Calculations on HfTiVTe6 (P3m1) ((0001)-plane biaxial strain: -1.6%) with r2SCAN+D3(BJ) yield a lattice parameter a of 3.766 Å, a unit cell dimension c of 19.86 Å, a volumetric mass density of 7.100 g cm⁻³, an average distance from each atom to its closest neighbor of 2.775 Å, a shortest Te–X distance (X in the first shell) of 2.721 Å and a distance from tellurium to the furthest atom in its first coordination sphere of 2.844 Å.
Calculations on copper germanium telluride (Cu2GeTe3) (Cm) (Imm2-ordered) with r²SCAN yield a lattice parameter a of 7.315 Å, a b-axis lattice constant of 12.64 Å, a unit cell dimension c of 4.296 Å, a volumetric mass density of 6.014 g cm⁻³ and an average distance from each atom to its closest neighbor of 2.565 Å. In experiments on Cu2GeTe3 (phase not stated), the density is 5.95 g/cm³ (300 K).
With GGA-PBEsol, we obtain for Fe5Ge (P-3m1) ((11-20)-plane biaxial strain: -0.5%) a lattice parameter a of 3.965 Å, a unit cell dimension c of 4.853 Å, a volumetric mass density of 8.805 g cm⁻³, an average distance from each atom to its closest neighbor of 2.399 Å, a shortest Fe–X distance (X in the first shell) of 2.386 Å and a distance from iron to the furthest atom in its first coordination sphere of 2.859 Å.
Calculations on Co3Ge2S2 (R-3m) with GGA-PBEsol yield a lattice parameter a of 5.107 Å, a unit cell dimension c of 12.30 Å, a volumetric mass density of 6.923 g cm⁻³ and an average distance from each atom to its closest neighbor of 2.244 Å.
Calculations on Ni3Au2CuSn2 (Pm) (ε_[100] = +1.2%, uniaxial) with r²SCAN yield a lattice parameter a of 5.475 Å, a b-axis lattice constant of 4.412 Å, a unit cell dimension c of 5.610 Å, a volumetric mass density of 12.07 g cm⁻³, an average distance from each atom to its closest neighbor of 2.619 Å and a shortest Cu–X distance (X in the first shell) of 2.605 Å.
Calculations on NiVO4 (P2/c) with r²SCAN yield a lattice parameter a of 4.311 Å, a b-axis lattice constant of 5.373 Å, a unit cell dimension c of 4.793 Å, a volumetric mass density of 5.194 g cm⁻³, an average distance from each atom to its closest neighbor of 1.825 Å and a β (conventional cell) of 90.91 °.
With r²SCAN, we obtain for La2CoSiGe (Cm) (ε_[100] = -2.4%, uniaxial) a lattice parameter a of 10.90 Å, a b-axis lattice constant of 4.232 Å, a unit cell dimension c of 10.95 Å, a volumetric mass density of 6.442 g cm⁻³, an average distance from each atom to its closest neighbor of 2.620 Å and a shortest Ge–X distance (X in the first shell) of 2.472 Å.
Calculations on PdTeO3 (P21/m) (+2% biaxial strain in the (001) plane) with r2SCAN+rVV10 yield a lattice parameter a of 3.958 Å, a b-axis lattice constant of 6.362 Å, a unit cell dimension c of 6.245 Å, a volumetric mass density of 6.082 g cm⁻³, an average distance from each atom to its closest neighbor of 1.929 Å and a shortest Te–X distance (X in the first shell) of 1.889 Å.
With HSE06+D3, we obtain for cyclohexaselenium (selenium) (under 4.5 GPa) (remark: doubtful: two programs disagree under rev-vdW-DF2) a lattice parameter a of 10.84 Å, an average distance from each atom to its closest neighbor of 2.349 Å, a shortest Se–X distance (X in the first shell) of 2.349 Å and a distance from selenium to the furthest atom in its first coordination sphere of 2.349 Å. In the lab, Se (rhombohedral, R-3) at ambient pressure shows a = 11.36, c = 4.43 Å.
With r²SCAN, we obtain for Ti5B6 (Cmmm) a lattice parameter a of 3.041 Å, a b-axis lattice constant of 22.23 Å, a unit cell dimension c of 3.267 Å, a volumetric mass density of 4.574 g cm⁻³ and an average distance from each atom to its closest neighbor of 2.043 Å.
Calculations on As2SSe2 (C2/m) (under 1 GPa) with r2SCAN+D3(BJ) yield a lattice parameter a of 13.34 Å, a b-axis lattice constant of 3.662 Å, a unit cell dimension c of 9.290 Å, a volumetric mass density of 5.003 g cm⁻³, an average distance from each atom to its closest neighbor of 2.403 Å and a shortest S–X distance (X in the first shell) of 2.324 Å.
Calculations on Zr2IrNiGe4 (Pm) (ε_[001] = +1.5%, uniaxial) with r²SCAN yield a lattice parameter a of 5.806 Å, a b-axis lattice constant of 3.736 Å, a unit cell dimension c of 6.399 Å, a volumetric mass density of 8.661 g cm⁻³, an average distance from each atom to its closest neighbor of 2.509 Å and a shortest Ni–X distance (X in the first shell) of 2.418 Å.
Calculations on ordered LaP0.25Sb0.25As0.5 (Cmmm) with r²SCAN yield a lattice parameter a of 8.858 Å, a b-axis lattice constant of 12.51 Å, a unit cell dimension c of 4.415 Å, a volumetric mass density of 5.826 g cm⁻³, an average distance from each atom to its closest neighbor of 3.086 Å and a shortest Sb–X distance (X in the first shell) of 3.208 Å.
Calculations on Eu3SnZnTe5 (R3m) (under 0.5 GPa) with GGA-PBEsol yield a lattice parameter a of 4.381 Å, a unit cell dimension c of 54.34 Å, a volumetric mass density of 7.049 g cm⁻³, an average distance from each atom to its closest neighbor of 3.085 Å, a shortest Eu–X distance (X in the first shell) of 3.154 Å and a distance from europium to the furthest atom in its first coordination sphere of 3.191 Å.
With r2SCAN+D3(BJ), we obtain for C8H8I4 (P21/c) a lattice parameter a of 6.844 Å, a b-axis lattice constant of 13.12 Å, a unit cell dimension c of 8.602 Å, a volumetric mass density of 3.318 g cm⁻³, an average distance from each atom to its closest neighbor of 1.345 Å and a β (conventional cell) of 127.5 °.
Calculations on C4H5N3O2 (P1) (ε_[010] = -2%, uniaxial) with HSE06+D3 yield a lattice parameter a of 4.084 Å, a b-axis lattice constant of 5.574 Å, a unit cell dimension c of 5.993 Å, a volumetric mass density of 1.600 g cm⁻³, an average distance from each atom to its closest neighbor of 1.169 Å and a shortest C–X distance (X in the first shell) of 1.079 Å. Experimentally, C4H5N3O2 (P1) has a = 3.898, b = 5.723, c = 6.267 Å (single crystal, 104.8 K, single-crystal X-ray diffraction, on the paper's own axes).